Calculated properties

[r²SCAN] tantalum iridium silicide (Ta2Ir8Si) in P4/mmm, (0 0 1)-oriented surface: surface energy = 2.42 J/m2
[r²SCAN] InRhO3 perovskite: formation energy = -1.33 eV/atom
[the study of a defect (r2SCAN, against HSE06's band edges)] Ba3SnO4 in Pmn21, interstitial H: defect's formation energy in mid-gap, under the growth that favours it = 0.19 eV
[r²SCAN] B2S3 in Cc: net magnetic moment = 0.00 μB/atom
[r2SCAN+rVV10] zinc beryllium telluride (Zn3BeTe4) in Pmn2_1, (2 1 0)-oriented surface: surface energy = 0.42 J/m2
[r2SCAN+rVV10] CuInTe2 in I-42d: calculated least direct gap = 0.46 eV; vs lab value: band gap 0.96 eV (approximate)
[r2SCAN+rVV10] 1T-CrTe2: volume = 26.0 Å³/atom
[DD-RSH-CAM] Cs7MgTe5F23 in P-1: calculated band gap by DD-RSH-CAM = 4.93 eV
[r²SCAN] Zr16TlPbC8Te6 in Amm2: shear modulus = 87 GPa, Young's modulus = 214 GPa
[r²SCAN] barium cadmium oxide (Ba3Cd4O7) in C2/m: volume = 16.5 Å³/atom
[r2SCAN+rVV10] RbLa4Sb2AsTe2 in R3m: volume = 35.9 Å³/atom
[r²SCAN] CuMg8Zn6AlSe16 in I-42m: energy above competing phases = 31 meV/atom
[r²SCAN] Sr5Pt2Ag2Sb4Cl2 in R-3m: volume = 28.0 Å³/atom
[HSE06+D3] Cd(HF)F2·H2O in Cmc2_1: formation energy = -1.68 eV/atom
[r2SCAN+rVV10] Be3AlAsTe3 in P3m1, (11-20)-oriented surface: surface energy = 0.63 J/m2
[r²SCAN] bismuth scandium tin oxide (BiScSn6O16) in C2/m: density = 6.86 g/cm³, energy above competing phases = 31 meV/atom, cohesive energy = 4.89 eV/atom
[r²SCAN] Rb4Ba4TiNb2WO15(O2) in P1: density = 4.93 g/cm³, energy above competing phases = 25 meV/atom, cohesive energy = 5.67 eV/atom
[PBEsol+U+V (U and V by linear response)] wolframite-type MnMoO4 in P2/c, element: Mn: largest moment of an atom by PBEsol+U+V = 4.17 μB
[r²SCAN] tantalum rhenium carbide (Ta4Re4C) in P4/mmm, (1 0 3)-oriented surface: surface energy = 3.43 J/m2
[r2SCAN+rVV10] Ge2Si in P4_2/ncm: volume = 22.4 Å³/atom
[HSE] ordered In0.5Ga0.5N in P-4: calculated band gap = 1.22 eV; vs lab value: In0.5Ga0.5N (alloy, wurtzite, P63mc): band gap 1.75 eV (film, 295 K, optical absorption)
[r²SCAN] Hf5W3O19 in P-1: net magnetic moment = 0.00 μB/atom
[r²SCAN] InTi6O4N4 in P2_1/m: net magnetic moment = 0.00 μB/atom
[r2SCAN+rVV10] Tl3SbSe4 in I-43m: formation energy = -0.35 eV/atom
[r²SCAN] europium palladium silicide (Eu2Pd6Si) in R-3m, (10-17)-oriented surface: surface energy = 1.37 J/m2
[r2SCAN+rVV10] potassium lanthanum bismuth telluride (K5LaBi4Te10) in C2/m, neutral Te-site vacancy: change of the net moment by a vacancy = 0.00 μB
[r2SCANh] chalcopyrite CuFeS2: volume = 18.2 Å³/atom; vs lab value: volume 18.22 Å³/atom (diffraction)
[r²SCAN] Be3ZnGa4As4Te4 in P222_1, (2 0 1)-oriented surface: surface energy = 0.56 J/m2
[r²SCAN] Mg3Mn4ScTi4O16 in P2/m: formation energy = -2.92 eV/atom
[r2SCAN+rVV10] scandium vanadium oxide (ScVO4) in Cmcm: net magnetic moment = 0.00 μB/atom
[r²SCAN] Y-Zr-Pt compound Y3Zr2Pt3 in P6_3/mcm: formation energy = -1.01 eV/atom
[r²SCAN] Hf2Nb4Ge6Sb5Te in P4/nmm: net magnetic moment = 0.00 μB/atom